Simulation summary

GGA-PBE run on Mn2Rh3Ni3 (P-4m2) finished: average volume per atom = 12.5 Å³ per atom
GGA-PBE run on In4Al4P4Sb3As (R3m) finished: average volume per atom = 27.3 Å³ per atom
rVV10 run on WMoTe4 (P-6m2) finished: average volume per atom = 26.6 Å³ per atom
LAK run on cubic CaTiO3 (Pm-3m), at 1.5 GPa finished: average volume per atom = 11.6 Å³ per atom; vs measured: CaTiO3 (Pnma) at ambient pressure: volume = 11.17 Å³/atom (diffraction)
HSE06@PBE run on KNbO3 (Pm-3m), -2.25% biaxial strain in the (110) plane, other dimensions held finished: computed Eg = 3.40 eV
GGA-PBEsol run on AgCoCuBi (P3m1) finished: ρ = 10.44 g/cc, average nearest-neighbor distance = 2.591 Å, lattice constant a = 3.306 Å, c-axis length = 7.380 Å, ⟨d⟩ from the Co site to its 12 NNs = 2.958 Å
GGA-PBEsol run on ZnCdAl (P4mm) (remark: without LO-TO splitting) finished: highest optical phonon frequency at Γ = 278 cm⁻¹
GGA-PBEsol run on Hf3Ni2Si3 (Cmcm), -2% biaxial strain in the (001) plane finished: maximum distance from Ni to its first-shell neighbors = 2.353 Å, strain perpendicular to the (001) plane = 1.461 %
GGA-PBE run on Ir4Ni2Ge3 (Amm2) finished: average DOS within approximately ±0.2 eV of the Fermi level = 0.827 states/eV per atom
SevenNet-0+D3(BJ) (machine-learned potential) run on RbKSn2O3 (R-3m), biaxial ε∥ = -0.5%, (0001) plane finished: strain energy Es = 0.321 meV per atom, average in-plane stress (tensile positive) = -0.488 GPa
GGA-PBEsol run on TaSi2C3 (P3m1) finished: heat of formation = -0.08 eV/atom
r2SCAN meta-GGA run on In3Ga3P4As2 (Cm) finished: computed lowest direct bandgap = 0.670 eV
DFT-LDA run on ScTaB4 (Pmmm) finished: average DOS within approximately ±0.2 eV of the Fermi level = 0.115 states/eV per atom
LAK run on GaAl3AsSb3 (Cm) finished: computed Eg = 0.85 eV
GGA-PBEsol run on In3AlO6 (Cm) finished: directionally averaged hole effective mass (harmonic mean) = 1.515 m0
PET-OMat-S (machine-learned potential) run on CsLiTa2O6 (Fm-3m), under 2.5 GPa finished: lowest optical phonon frequency at Γ (imaginary shown as negative) = -202.9 cm⁻¹
PET-MAD-S 1.6 (machine-learned potential) run on cubic VC, biaxial ε∥ = +1.6%, (001) plane finished: average volume per atom = 9.1 Å³ per atom; vs measured: unstrained VC (Fm-3m): volume = 9.14 Å³/atom (diffraction)
GGA-PBEsol run on Hf2ZrTiO8 (Cm), under 4 GPa finished: computed Eg = 2.98 eV
GGA-PBE run on IrRuCl6, 2D sheet, -1% uniaxial strain along the shortest lattice vector finished: magnetization M = 0.12 Bohr magnetons per atom
DFT-LDA run on FeCoB (Ima2), +1.5% biaxial (001) strain at constant perpendicular cell length finished: magnetization M = 0.94 Bohr magnetons per atom
GGA-PBEsol run on K3Ta2NbO9 (P4/mmm), biaxial ε∥ = +1%, (110) plane finished: average volume per atom = 12.8 Å³ per atom
WC run on In3P2As (P3m1), biaxial ε∥ = +1%, (0001) plane finished: computed lowest direct bandgap = 0.202 eV
r2SCAN meta-GGA run on hexagonal Mg2Ni (P6222) finished: average DOS within approximately ±0.4 eV of the Fermi level = 0.477 states/eV per atom
GGA-PBEsol run on SnTiC2 (R-3m), biaxial ε∥ = -3.6%, (0001) plane finished: strain perpendicular to the (0001) plane = 2.318 %
PBE+D3(BJ) run on CdGa2As2 (Cmmm), under 6 GPa finished: average volume per atom = 18.8 Å³ per atom
GGA-PBEsol run on NaAlS2 (I41/amd) finished: electron effective mass m* = 0.55 m0
GGA-PBE run on NaGe2N3 (Cmc21), under uniaxial strain of -1.5% in the [010] direction finished: lattice constant a = 10.01 Å, unit-cell edge length b = 5.762 Å, c-axis length = 5.204 Å, ρ = 4.654 g/cc, average nearest-neighbor distance = 1.927 Å, minimum first-shell distance around Ge = 1.814 Å; vs measured: NaGe2N3 (Cmc21): a = 9.866, b = 5.783, c = 5.122 Å (powder, time-of-flight neutron diffraction, on the paper's own axes)
r2SCAN meta-GGA run on CdZnTe2 (P3m1) finished: G_VRH = 18.27 GPa, VRH-averaged elastic modulus E = 48.13 GPa, C11 = 67.70 GPa, C12 = 32.85 GPa, C13 = 26.86 GPa
GGA-PBEsol run on CaCu5-type ThNi5, biaxial ε∥ = +1.5%, (0001) plane finished: lattice constant a = 4.943 Å, c-axis length = 3.892 Å, ρ = 10.60 g/cc, average nearest-neighbor distance = 2.487 Å, minimum first-shell distance around Th = 2.854 Å, maximum distance from Th to its first-shell neighbors = 3.146 Å; vs measured: unstrained ThNi5 (D2d, P6/mmm): a = 4.941, c = 4 Å
SCAN run on BaSr2Ru3O9 (P4/mmm) finished: average DOS within approximately ±0.4 eV of the Fermi level = 0.277 states/eV per atom, near-EF spin polarization = -63.43 %, largest on-site spin moment = 1.416 μB
HSE06 hybrid DFT run on Mg3ZnO4 (Pm-3m) finished: computed Eg = 4.13 eV
GGA-PBE run on Pb2CdS3 (P-3m1) finished: directionally averaged hole effective mass (harmonic mean) = 0.281 m0